Q: What does the learned potential PET-OMATPES, at its own relaxed structure and not DFT's give for BaNi2Cu2Au2ZnSn2 (Immm)?
A: The MLIP-relaxed volume is 19.02 Å³/atom, the formation energy from a machine learning potential at its own optimized geometries is -0.347 eV/atom and the ML-potential decomposition energy (negative if stable, all structures relaxed with the same potential) is 51 meV/atom.

Task: estimate the the learned potential PET-MAD, at its own relaxed structure and not DFT's result for BiScO2 (R-3m).
Answer: MLIP-relaxed volume 15.79 Å³/atom, formation energy from a machine learning potential at its own optimized geometries -2.581 eV/atom and ML-potential decomposition energy (negative if stable, all structures relaxed with the same potential) 109 meV/atom

Task: estimate the the learned potential PET-OMATPES, at its own relaxed structure and not DFT's result for Cr2Si (P42/mnm).
Answer: MLIP-relaxed volume 11.93 Å³/atom, formation energy from a machine learning potential at its own optimized geometries -0.230 eV/atom and ML-potential decomposition energy (negative if stable, all structures relaxed with the same potential) 103 meV/atom

Task: estimate the the learned potential PET-OMATPES, at its own relaxed structure and not DFT's result for MoNi2ZnP3 (Pnma).
Answer: MLIP-relaxed volume 13.74 Å³/atom, formation energy from a machine learning potential at its own optimized geometries -0.317 eV/atom and ML-potential decomposition energy (negative if stable, all structures relaxed with the same potential) 192 meV/atom

Task: estimate the the learned potential PET-MAD, at its own relaxed structure and not DFT's result for Mg2Au (P4/nmm).
Answer: MLIP-relaxed volume 19.85 Å³/atom, formation energy from a machine learning potential at its own optimized geometries -0.451 eV/atom and ML-potential decomposition energy (negative if stable, all structures relaxed with the same potential) 70 meV/atom
When Mg2Au (Pnma) is measured, the volume is 18.99 Å³/atom (diffraction).

Task: estimate the the learned potential PET-OMATPES, at its own relaxed structure and not DFT's result for CoSn2Si2 (P1).
Answer: MLIP-relaxed volume 22.08 Å³/atom, formation energy from a machine learning potential at its own optimized geometries -0.180 eV/atom and ML-potential decomposition energy (negative if stable, all structures relaxed with the same potential) 67 meV/atom

Task: estimate the the learned potential PET-MAD, at its own relaxed structure and not DFT's result for TiTaC (P3m1).
Answer: MLIP-relaxed volume 13.45 Å³/atom, formation energy from a machine learning potential at its own optimized geometries -0.756 eV/atom and ML-potential decomposition energy (negative if stable, all structures relaxed with the same potential) -22 meV/atom

Q: What does the learned potential PET-OMATPES, at its own relaxed structure and not DFT's give for Ni2TiTe3 (P21/m)?
A: The MLIP-relaxed volume is 23.24 Å³/atom, the formation energy from a machine learning potential at its own optimized geometries is -0.547 eV/atom and the ML-potential decomposition energy (negative if stable, all structures relaxed with the same potential) is -16 meV/atom.

Task: estimate the the learned potential PET-MAD, at its own relaxed structure and not DFT's result for NbZnAlSi (I-4m2).
Answer: MLIP-relaxed volume 14.89 Å³/atom, formation energy from a machine learning potential at its own optimized geometries -0.351 eV/atom and ML-potential decomposition energy (negative if stable, all structures relaxed with the same potential) 54 meV/atom

Q: What does the learned potential PET-MAD, at its own relaxed structure and not DFT's give for SrBi2 (P21/m)?
A: The MLIP-relaxed volume is 34.46 Å³/atom, the formation energy from a machine learning potential at its own optimized geometries is -0.728 eV/atom and the ML-potential decomposition energy (negative if stable, all structures relaxed with the same potential) is -14 meV/atom.

Task: estimate the the learned potential PET-MAD, at its own relaxed structure and not DFT's result for BaRh2Ge2As4 (C2/m).
Answer: MLIP-relaxed volume 22.65 Å³/atom, formation energy from a machine learning potential at its own optimized geometries -0.364 eV/atom and ML-potential decomposition energy (negative if stable, all structures relaxed with the same potential) 295 meV/atom

Q: What does the learned potential PET-MAD, at its own relaxed structure and not DFT's give for Ir3B (Cmcm)?
A: The MLIP-relaxed volume is 12.43 Å³/atom, the formation energy from a machine learning potential at its own optimized geometries is -0.006 eV/atom and the ML-potential decomposition energy (negative if stable, all structures relaxed with the same potential) is 172 meV/atom.

Task: estimate the the learned potential PET-OMATPES, at its own relaxed structure and not DFT's result for Ba2NiAs2 (Cmmm).
Answer: MLIP-relaxed volume 29.31 Å³/atom, formation energy from a machine learning potential at its own optimized geometries -0.987 eV/atom and ML-potential decomposition energy (negative if stable, all structures relaxed with the same potential) 126 meV/atom

Task: estimate the the learned potential PET-MAD, at its own relaxed structure and not DFT's result for ScAlSe3 (Pnma).
Answer: MLIP-relaxed volume 26.47 Å³/atom, formation energy from a machine learning potential at its own optimized geometries -1.507 eV/atom and ML-potential decomposition energy (negative if stable, all structures relaxed with the same potential) -9 meV/atom

Task: estimate the the learned potential PET-MAD, at its own relaxed structure and not DFT's result for ZnSb (F-43m).
Answer: MLIP-relaxed volume 27.48 Å³/atom, formation energy from a machine learning potential at its own optimized geometries 0.057 eV/atom and ML-potential decomposition energy (negative if stable, all structures relaxed with the same potential) 140 meV/atom
When ZnSb (Pbca) is measured, the volume is 24.41 Å³/atom (diffraction) and the formation enthalpy is -4.552 kcal/mol (298 K).

Task: estimate the the learned potential PET-MAD, at its own relaxed structure and not DFT's result for Cu3InO6 (R-3).
Answer: MLIP-relaxed volume 12.29 Å³/atom, formation energy from a machine learning potential at its own optimized geometries -0.731 eV/atom and ML-potential decomposition energy (negative if stable, all structures relaxed with the same potential) 214 meV/atom